formula; space group; case; method; remark; result; experiment
MoTaS₃Se; P3̄m1; +2.4% uniaxial deformation along [112̄0]; optB88-vdW; -; D(E) averaged from about 0.4 eV below to about 0.4 eV above EF 0.335 states/eV per atom; -
Co4GeSi3; P21; -; SCAN; -; D(E) averaged from about 0.4 eV below to about 0.4 eV above EF 0.526 states/eV per atom; -
TiTa₃Si₈; C222; +2.4% uniaxial deformation along [010]; WC; -; "D(E) averaged from about 0.4 eV below to about 0.4 eV above EF 0.315 states/eV per atom; strain-induced change in total energy 7.729 meV atom⁻¹; uniaxial tensile stress (negative in compression) 7.198 GPa"; -
HfTi₂O₅; Cm; biaxially strained by -1.2% in the (001) plane; GGA-PBE; -; D(E) averaged from about 0.4 eV below to about 0.4 eV above EF 0.321 states/eV per atom; -
As₈Te₉; R3̄m; -; PBE+D3(BJ); -; D(E) averaged from about 0.4 eV below to about 0.4 eV above EF 0.186 states/eV per atom; -
ZnSnCuO₃; P4mm; -; LDA; doubtful: it relaxed to a cell whose proportions differ from the given one's by over 8%; D(E) averaged from about 0.4 eV below to about 0.4 eV above EF 0.268 states/eV per atom; -
AlB₂P₃; R32; -; GGA-PBE; -; D(E) averaged from about 0.4 eV below to about 0.4 eV above EF 0.313 states/eV per atom; -
Sn₂Ge₃Si₇; Cm; -; r²SCAN; -; D(E) averaged from about 0.4 eV below to about 0.4 eV above EF 0.153 states/eV per atom; -
Cu₅Ir₅YNa; Cmm2; -; GGA-PBE; -; D(E) averaged from about 0.4 eV below to about 0.4 eV above EF 0.679 states/eV per atom; -
Al₂FeLa₃O₉; P4/mmm; biaxially strained by -2% in the (110) plane; GGA-PBEsol; -; "D(E) averaged from about 0.4 eV below to about 0.4 eV above EF 0.187 states/eV per atom; DOS spin polarization near EF -64.78 %; strain-induced change in total energy 12.50 meV atom⁻¹; ⟨σ∥⟩ (tension positive) -9.127 GPa"; -
NaMo6Se8; R-3; -2.4% biaxial strain in the (0001) plane; GGA-PBEsol; -; "D(E) averaged from about 0.4 eV below to about 0.4 eV above EF 0.528 states/eV per atom; strain-induced change in total energy 7.399 meV atom⁻¹; ⟨σ∥⟩ (tension positive) -2.437 GPa"; -
Mo₃Ta₃C₄; P3m1; biaxially strained by -0.8% in the (0001) plane; GGA-PBE; -; "D(E) averaged from about 0.4 eV below to about 0.4 eV above EF 0.477 states/eV per atom; strain-induced change in total energy 2.668 meV atom⁻¹; ⟨σ∥⟩ (tension positive) -4.064 GPa"; -
WV3SeTe7; Pm; +1% biaxial strain in the (001) plane, other dimensions held; r²SCAN+rVV10; -; "D(E) averaged from about 0.4 eV below to about 0.4 eV above EF 0.635 states/eV per atom; strain-induced change in total energy 2.330 meV atom⁻¹; ⟨σ∥⟩ (tension positive) 1.483 GPa"; -
Ni₂Pt₃Fe; P2/m; -; GGA-PBEsol; -; "D(E) averaged from about 0.4 eV below to about 0.4 eV above EF 1.223 states/eV per atom; DOS spin polarization near EF -31.17 %; largest on-site spin moment 2.911 Bohr magnetons"; -
Zr₂HfN₃; P2/m; biaxially strained by +1.5% in the (001) plane; GGA-PBE; -; "D(E) averaged from about 0.4 eV below to about 0.4 eV above EF 0.332 states/eV per atom; strain-induced change in total energy 7.217 meV atom⁻¹; ⟨σ∥⟩ (tension positive) 6.243 GPa"; -
Pt₂ZrTaTe₈; P2/m; -; AM05; doubtful: it relaxed to a cell whose proportions differ from the given one's by over 8%; D(E) averaged from about 0.4 eV below to about 0.4 eV above EF 0.591 states/eV per atom; -
Si₂CGe; P3m1; -; GGA-PBEsol; -; D(E) averaged from about 0.4 eV below to about 0.4 eV above EF 0.188 states/eV per atom; -
Al₈Cu₃Ir; C222; (010)-plane biaxial strain: +3%, cell clamped out of plane; GGA-PBE; -; "D(E) averaged from about 0.4 eV below to about 0.4 eV above EF 0.402 states/eV per atom; ⟨σ∥⟩ (tension positive) 6.535 GPa"; -
LiTa2O5; Cmcm; -; r²SCAN; -; D(E) averaged from about 0.4 eV below to about 0.4 eV above EF 0.096 states/eV per atom; -
GaIn₂N₂Sb; P3m1; -; GGA-PBEsol; -; D(E) averaged from about 0.4 eV below to about 0.4 eV above EF 0.228 states/eV per atom; -
Ta3WC4; C2/c; +0.8% uniaxial strain along [100]; GGA-PBEsol; -; D(E) averaged from about 0.4 eV below to about 0.4 eV above EF 0.320 states/eV per atom; -
Nb₂MgSe₆; P4₂/mnm; -; RPBE; -; D(E) averaged from about 0.4 eV below to about 0.4 eV above EF 0.360 states/eV per atom; -
ReMo₃S₈; Pmm2; biaxially strained by -3% in the (010) plane; r²SCAN; -; D(E) averaged from about 0.4 eV below to about 0.4 eV above EF 0.210 states/eV per atom; -
spinel Ti₂MgO₄; -; under an applied pressure of 5 GPa; RPBE; -; D(E) averaged from about 0.4 eV below to about 0.4 eV above EF 0.574 states/eV per atom; -
Mn₂PBr; Cm; -1% uniaxial deformation along [100]; GGA-PBE; -; "D(E) averaged from about 0.4 eV below to about 0.4 eV above EF 0.405 states/eV per atom; largest on-site spin moment 3.635 Bohr magnetons; strain-induced change in total energy 0.398 meV atom⁻¹; uniaxial tensile stress (negative in compression) -0.538 GPa"; -
ordered Ta₀.₂₅Nb₀.₇₅S₂; P2/m; -; GGA-PBE; -; D(E) averaged from about 0.4 eV below to about 0.4 eV above EF 0.476 states/eV per atom; -
FeMnP₂; Pmn2₁; -; GGA-PBEsol; -; "D(E) averaged from about 0.4 eV below to about 0.4 eV above EF 0.686 states/eV per atom; DOS spin polarization near EF -31.13 %; largest on-site spin moment 0.722 Bohr magnetons"; -
Hf₃Zr₄N₇; C2/m; biaxially strained by +1% in the (001) plane; GGA-PBEsol; -; "D(E) averaged from about 0.4 eV below to about 0.4 eV above EF 0.300 states/eV per atom; strain-induced change in total energy 3.534 meV atom⁻¹; ⟨σ∥⟩ (tension positive) 4.968 GPa"; -
InNaSTe; Pmm2; constrained to the NaBiSTe lattice; LDA; doubtful; D(E) averaged from about 0.4 eV below to about 0.4 eV above EF 0.509 states/eV per atom; -
IrCoSr₃O₆; R3̄c; biaxially strained by +1.5% in the (0001) plane; GGA-PBEsol; -; "D(E) averaged from about 0.4 eV below to about 0.4 eV above EF 0.468 states/eV per atom; DOS spin polarization near EF -56.34 %; largest on-site spin moment 2.608 Bohr magnetons; strain-induced change in total energy 4.224 meV atom⁻¹; ⟨σ∥⟩ (tension positive) 3.565 GPa"; unstrained IrCoSr3O6 (R-3c): ordered moment = 3.6 μB (for Co, 4 K, neutron powder diffraction)
NbSSe; P6̄m2; +1.5% uniaxial deformation along [0001]; PBE+D3(BJ); doubtful; D(E) averaged from about 0.4 eV below to about 0.4 eV above EF 0.694 states/eV per atom; -
ordered Ta₀.₇₅Nb₀.₂₅S₂; Pmm2; biaxially strained by +1% in the (010) plane; optB88-vdW; doubtful; D(E) averaged from about 0.4 eV below to about 0.4 eV above EF 0.637 states/eV per atom; -